Computed values

## Cd2Pb3S3Se2 (Imm2)
HSE results
theoretical band gap: 1.62 eV

## Pd2Au7 (P-31m)
HSE results
theoretical band gap: 0.00 eV

## MgH4O2Br2 (C2/m, No. 12)
HSE results
theoretical band gap: 5.61 eV

## Cu3AgO2 (P2, No. 3)
HSE results
theoretical band gap: 1.71 eV

## SnPb2Mg2S5 (R3m, No. 160), under 1 GPa pressure
GGA-PBEsol results
theoretical band gap: 0.15 eV

## ReB2-type RuB2 (P63/mmc), +2% uniaxial strain along [0001], other dimensions held
HSE results
theoretical band gap: 0.00 eV
lab value: unstrained RuB2 (orthorhombic layered, puckered boron honeycomb, Pmmn): band gap 0 eV (metallic, no gap)

## Lu2Ba2O5 (P4/mmm, No. 123)
HSE results
theoretical band gap: 3.43 eV

## AlGa2As3 (P-3m1, No. 164), at the lattice parameters of In2AlAs3
GGA-PBEsol results
theoretical band gap: 0.00 eV

## VNbZr2N4 (P3m1, No. 156)
HISS results
theoretical band gap: 0.00 eV

## ZnCuZr4 (P4/mmm, No. 123)
HSE results
theoretical band gap: 0.00 eV

## AlLa2SrO (P4/mmm, No. 123)
HSE results
theoretical band gap: 0.00 eV

## WNb2Zr3N6 (P3m1, No. 156)
HSE results
theoretical band gap: 0.00 eV

## MgZnSe2 (P-4m2), at 2 GPa
LC-ωPBE results
theoretical band gap: 7.68 eV

## Hg5S2Se2Te (Imm2, No. 44)
AM05 results
theoretical band gap: 0.00 eV

## SnPt2Rh (P4/mmm, No. 123), [110] axis strained uniaxially by +1.2%
r²SCAN results
theoretical band gap: 0.00 eV

## MgCN2 (R-3m, No. 166)
GW (G₀W₀@PBEsol) results
theoretical band gap: 6.23 eV

## Ta4BN (I-4m2)
HSE results
theoretical band gap: 0.00 eV

## MgTe (R-3m, No. 166), +1% biaxial strain parallel to (0001)
r2SCAN+D3(BJ) results
theoretical band gap: 2.47 eV
lab value: unstrained MgTe (F-43m): band gap 3.6 eV

## Sn4Ge2Si3C3 (Cm, No. 8)
PBEsol+D3 results
theoretical band gap: 0.00 eV

## BiLiTe2 (R-3m, No. 166)
TASK results
theoretical band gap: 1.94 eV

## Cu4YMg (F-43m, No. 216), at the lattice parameters of MgYCo4
HSE results
theoretical band gap: 0.00 eV

## HgSn2Pb3Te6 (C2/m, No. 12)
HSEsol results
theoretical band gap: 0.00 eV

## SnGeSe4 (C2), -3% uniaxial strain along [100], other dimensions held
r2SCANh results
theoretical band gap: 2.41 eV

## PtNbSi2 (P4/nmm, No. 129), at the lattice parameters of NbNiSi2
HSE12s results
theoretical band gap: 0.00 eV